First-principles data

Experimentally, AlN (P63mc) at ambient pressure has a band gap of 6.1 eV. According to HSE06@PBE, aluminum nitride (under an applied pressure of 10 GPa) has a calculated band-gap energy of 6.0 eV.
When SiO2 (P42/mnm) is measured, the optical gap is 8.75 eV (single crystal, 290 K, optical absorption threshold). At the GW (G₀W₀@PBE) level, stishovite (silica) shows a calculated band-gap energy of 8.2 eV.